DFT results

SnPb2CGe2 (P3m1) by GGA-PBE => DOS within ~0.2 eV of EF 0.407 states/eV per atom
FeBi (Cmcm) by PET-OMat-S (machine-learned potential) (remark: not the ground state; doubtful: it relaxed to a cell whose proportions differ from the given one's by over 8%) => mean atomic volume 20.8 Å3/atom
L12 Cu3Au by GGA-PBEsol => mean atomic volume 12.8 Å3/atom [experiment: volume = 13.08 Å³/atom (diffraction)]
InPN2 (P3m1) by GGA-PBE => density ρ 5.161 g/cc, average nearest-neighbor distance 1.932 Å, length of lattice vector a 3.593 Å, cell parameter along the c axis 5.003 Å, mean radius of the first coordination shell around the phosphorus site 1.715 Å
HfSnS2Se2 (P3m1), under biaxial strain of +1.5% in the (0001) plane by PET-OMat-S+D3(BJ) (machine-learned potential) => mean atomic volume 24.0 Å3/atom
Au2InSb (P4/mmm) by GGA-PBEsol => average Fermi velocity 8.672 10⁵ m/s
ordered Ta2Se0.5Te0.5, free-standing 2D crystal, uniaxially strained in-plane by +2.25%, normal to a shortest lattice vector by GGA-PBE (remark: doubtful) => work function φ 3.83 eV
ordered In0.5Ga0.5Te (R-3m) by DFT-LDA => DOS within ~0.2 eV of EF 0.426 states/eV per atom, average Fermi velocity 9.262 10⁵ m/s